According to r2SCAN+rVV10, zinc-blende InSb has a volume per atom of 34.8 Å3/atom. In the lab, InSb (F-43m) shows a volume of 33.98 Å³/atom (diffraction).

According to GGA-PBEsol, WMoSiN (space group Pmm2) (+1% uniaxial strain along [010]) has a DOS within ~0.2 eV of E$_F$ of 0.408 states/eV per atom, a mean Fermi speed of 3.794 10⁵ m/s, an E(ε) − E(0) of 0.734 meV atom⁻¹ and a uniaxial normal stress (compression negative) of 2.615 GPa.

According to PBE+U, MnZn$_2$SiO$_5$ (space group P4/nmm, #129) has a volume per atom of 11.4 Å3/atom.

According to GGA-PBE, NaLaSn$_2$O$_6$ (space group C2/m, #12) has a calculated density of 4.529 g/cc, an average nearest-neighbor distance ⟨d$_{NN}$⟩ of 2.076 Å, a unit cell dimension a of 11.38 Å, a unit cell dimension b of 5.730 Å, a unit cell dimension c of 5.977 Å and a β angle of the conventional unit cell of 111.2 degrees.

At the PET-OMat-S (machine-learned potential) level, MgFeO$_2$ (space group R$\bar{3}$m, #166) (+3% uniaxial strain along [1-100], other dimensions held) shows an E(ε) − E(0) of 6.527 meV atom⁻¹ and a uniaxial normal stress (compression negative) of 6.933 GPa.

At the GGA-PBE level, KScHf$_2$O$_6$ (space group P4/mmm, #123) (remark: doubtful) shows a harmonic average of the effective mass of holes over crystal directions of 1.251 m_0.

According to GGA-PBEsol, TiPtSi$_2$ (space group Pm, #6) (+2% uniaxial strain along [100]) has a volume per atom of 15.2 Å3/atom.

According to r2SCAN meta-GGA, SnSi$_2$CGe$_2$ (space group Cm, #8) (+2.4% biaxial strain in the (001) plane) has a longest Si bond length in the first coordination shell of 2.114 Å and an ε$_{zz}$ (z normal to the (001) plane) of -1.399 %.

According to PET-OMat-S (machine-learned potential), Sc$_2$V$_2$PtCu (space group P4/mmm, #123) has a lowest optical phonon frequency at Γ (imaginary shown as negative) of 72.41 cm⁻¹.

According to rigid-ion Morse (force field), ordered Ba$_{0.5}$Sr$_{0.5}$ZrO$_3$ (space group P4/mmm, #123) has a lowest optical phonon frequency at Γ (imaginary shown as negative) of 75.83 cm⁻¹.

According to r2SCAN meta-GGA, SrMn$_3$O$_7$ (space group Pmmn, #59) has a maximum local spin moment of 2.770 Bohr magnetons.

At the r2SCAN meta-GGA level, TaSi$_3$C$_4$ (space group P3m1, #156) (remark: doubtful: it includes the strain energy of another functional's geometry) shows a formation energy of -0.13 eV per atom.

At the r2SCAN meta-GGA level, CoZnO2 (space group P3m1) (remark: not the ground state) shows a magnetic moment of 0.75 μB/atom.

According to rev-vdW-DF2, PtPdSe$_4$ (space group P2$_1$/c, #14) (-2% uniaxial strain along [001]) has a volume per atom of 22.2 Å3/atom.

At the GGA-PBE level, La$_2$TiBiO$_6$ (space group R3, #146) shows a volume per atom of 16.5 Å3/atom.

According to GGA-PBE, perovskite KTaO$_3$ (-3% biaxial strain in the (001) plane) (remark: doubtful) has a harmonic average of the effective mass of holes over crystal directions of 1.470 m_0.

According to GGA-PBE, CdHgS2 (space group P3m1) has a computed band-gap energy of 0.19 eV.

According to rVV10, SnGeS2 (space group Pmn21) (remark: without LO-TO splitting) has a highest optical phonon frequency at Γ of 294 cm⁻¹.

According to GGA-PBEsol, ordered Cd$_{0.75}$Hg$_{0.25}$Te (space group P$\bar{4}$3m, #215) (at 2 GPa) has a unit cell dimension a of 6.408 Å, a calculated density of 6.615 g/cc and an average nearest-neighbor distance ⟨d$_{NN}$⟩ of 2.773 Å.

According to EAM (force field), Co3Pt (space group Pm-3m) (at 5 GPa) (remark: without LO-TO splitting) has a highest optical phonon frequency at Γ of 292 cm⁻¹.

According to LAK, TaVO$_4$ (space group P$\bar{4}$2$_1$m, #113) has a maximum local spin moment of 1.802 Bohr magnetons.

At the GGA-PBEsol level, Cu$_2$P$_2$Se$_7$ (space group C2/m, #12) shows a Se-site bond distance averaged over the first neighbor shell of 2.309 Å.

At the GGA-PBEsol level, GaAlO$_3$ (space group Cm, #8) (-3% biaxial strain in the (001) plane) shows a harmonic average of the effective mass of holes over crystal directions of 2.518 m_0, an E(ε) − E(0) of 19.34 meV atom⁻¹ and a half-trace of the in-plane stress tensor (compression negative) of -9.590 GPa.

According to DFT-LDA, Ga$_2$CS (space group R3m, #160) (remark: doubtful) has a unit cell dimension a of 3.472 Å and an average nearest-neighbor distance ⟨d$_{NN}$⟩ of 2.066 Å.

According to GGA-PBE, WCoSi (space group Amm2, #38) (-1.6% uniaxial strain along [010]) has a volume per atom of 12.3 Å3/atom.

At the PET-OMat-S (machine-learned potential) level, Hg4SnSe5 (space group I4/mmm) shows a bulk modulus of 51 GPa.

According to GGA-PBE, ordered Ta$_{1.5}$Nb$_{0.5}$O$_5$ (space group Pm, #6) (-3.6% biaxial strain in the (001) plane) (remark: doubtful) has an electron band mass of 0.85 m_0.

According to GGA-PBEsol, TaTi$_3$Si$_4$ (space group Pmmm, #47) (+1.6% uniaxial strain along [100]) has a volume per atom of 14.6 Å3/atom.

At the GGA-PBE level, Y2ScTaO7 (space group Cmmm) (remark: without LO-TO splitting) shows a highest optical phonon frequency at Γ of 783 cm⁻¹.

At the HSE06 hybrid DFT level, SnO$_2$ (space group C222$_1$, #20) shows a computed minimum direct band gap of 3.905 eV. When SnO2 (tetragonal, P42/mnm) is measured, the band gap is 3.6 eV.

According to DFT-LDA, ThIrGa (space group P$\bar{6}$2m, #189) has a DOS within ~0.2 eV of E$_F$ of 0.624 states/eV per atom.

At the PET-OMat-S (machine-learned potential) level, HfCoIrSi$_2$ (space group Cmme, #67) shows a G$_H$ of 90.98 GPa, an E$_{VRH}$ of 236.3 GPa, a Poisson's ratio (Voigt–Reuss–Hill average) of 0.298, a polycrystalline longitudinal elastic wave velocity v$_l$ of 5.342 km s⁻¹, a transverse sound velocity v$_t$ of the polycrystalline aggregate of 2.863 km s⁻¹ and a Debye temperature from elastic wave velocities of 390.1 K.